Quantum ESPRESSO (B86bPBE-XDM) run on SnHCl2(CH3) system finished: crystal lattice energy = 77.7 kJ mol⁻¹, molar volume = 75.6 cm³/mol
r2SCAN run on InO6Sr3Y [#167] finished: cell volume per atom = 15.2 Å^3/atom
r²SCAN+rVV10 run on Cl6ErMgNa [#5] (remark: 4f levels left out) finished: calculated E_gap = 5.54 eV
HSE06, with the vacuum from r²SCAN+rVV10 run on lithium orthothiostannate(001) surface [#23] finished: ionization energy (HSE06) = 5.08 eV, E_vac − E_C (HSE06) = 2.39 eV
r²SCAN+rVV10 run on Br2Cd3(01-13) surface [#164] (remark: perhaps lowered by a distortion) finished: surface energy per unit area = 0.10 J/m²
HSE06 run on RbIn(OH)4 [I-4] finished: calculated E_g (direct) = 5.02 eV
r2SCAN run on Ga8NiSc2 [#123] finished: cell volume per atom = 16.3 Å^3/atom
optB86b-vdW run on NdSeTe2 [#63] finished: cell volume per atom = 28.9 Å^3/atom [observed: volume = 28.31 Å³/atom (diffraction)]
VASP (PBE-TS) run on ATS-type BPO4 molecular sieve at 3.5 bar and 325 K, 10% CF4 in N2, emptied to 0.02 bar finished: uptake difference q_ads − q_des = 0.412 mmol/g
r2SCAN run on InNi2Tb5 [#140], species: O2 finished: negative of the reaction energy for O2 uptake = 12.74 eV per molecule, first-step O2 uptake by mass = 0.6 %
r2SCAN run on rubidium hexafluorozirconate [#225] finished: net magnetization = 0.00 Bohr magnetons per atom
RPBE run on GdPdSb2(110) surface [#129] finished: adsorption energy of CH3 calculated with the RPBE functional = 0.84 eV, RPBE ΔE_ads(*C) = 3.68 eV, E_ads(C) − E_ads(CH3) (RPBE) = 2.84 eV
r2SCAN run on In4NiPa2Te2 [#139] finished: formation energy from the elements = -0.48 eV/atom
r²SCAN (on a learned potential's structures, which DFT didn't relax again where its forces were small, with any size correction from that potential's own relaxations) run on GaO6ScSr3 [#167], ion: H, by: interstitial, directions: 3 finished: 3D percolation barrier for interstitial H migration = 0.78 eV
VASP (HSE06 on PBE+U geometries) run on Al10Ga26N36 doped with carbon finished: transition level referenced to the VBM = 1.162 eV, energy barrier for hole capture = 0.276 eV, log₁₀ of the hole capture rate constant = -7.57 cm³/s, luminescence energy E_lum = 2.24 eV
HSE (32% exact exchange) run on C in Al38Ga4In6N48 finished: mixing energy with respect to the strain-free binaries = 73 meV per cation